CdAgCl₃ (P3̄1m, trigonal)
functional: evGW0@r²SCAN
calculated lowest direct bandgap: 4.555 eV

CuNbO₃ (C2/m, monoclinic), -2% equibiaxial strain in (001)
functional: r²SCAN+rVV10+SOC
strain-induced change in total energy: 4.188 meV/atom
direction-averaged in-plane stress σ_ip (positive for tension): -2.658 GPa

CuInTe₂ (copper indium telluride) (I4̄2d, tetragonal), -3% axial strain along [100] at fixed cross-section
functional: DFT-r2SCAN
frequency of the lowest Γ-point optical mode (negative values denote imaginary frequencies): 48.38 cm^-1

KTaO₃ (KTO) (Pm3̄m, cubic)
functional: DFT (LDA)
ε_∞ (isotropic average): 5.524
long-wavelength refractive index n_∞ averaged over polarisation directions: 2.350
linear birefringence (e-ray index minus o-ray index): 0.000
experimental value: electronic permittivity 4.3 (single crystal, infrared reflectivity), refractive index 2.24 (cubic, single crystal, at 623 nm)

RhNiCuAl₃ (Amm2, orthorhombic)
functional: DFT-PBEsol
E_form: -0.50 eV atom⁻¹

CaAs3 (C2/m)
functional: DFT-r2SCAN
E_form: -0.68 eV atom⁻¹

TaTiSi₂P₂ (P4mm, tetragonal)
functional: DFT-HSE06
N(E) within ~0.2 eV of E_F: 0.190 states/eV per atom

CaAu₂Al (P6₃/mmc, hexagonal)
functional: r²SCAN+SOC
E_form: -0.73 eV atom⁻¹

Pd₅Ge (C2/m, monoclinic)
functional: PET-OMat-S (machine-learned potential)
E_form: -0.29 eV atom⁻¹

W₂SiGe (P2/m, monoclinic)
functional: PET-OMAD-S (machine-learned potential)
Hill shear modulus: 68.40 GPa
modulus of elasticity (Hill average): 184.0 GPa
Poisson's ratio (Hill): 0.345
v_L (polycrystal): 4.703 km/s
polycrystalline transverse sound velocity: 2.288 km/s
elastic Debye temperature θ_D: 311.1 K

Co₂PdPtNi₈ (C2/m, monoclinic)
functional: PET-OMat-S (machine-learned potential)
mean atomic volume: 11.6 Å³ per atom

312 MAX phase Ti₃C₂Ge
functional: DFT-r2SCAN
lattice parameter a: 3.091 Å
length of lattice vector c: 17.80 Å
mass density: 5.418 g cm⁻³
avg. NN distance r_NN: 2.215 Å
min. C–1NN distance: 2.087 Å
longest C–X distance (X = first-shell neighbor): 2.197 Å
experimental value: a = 3.07, c = 17.76 Å, density 5.55 g/cm³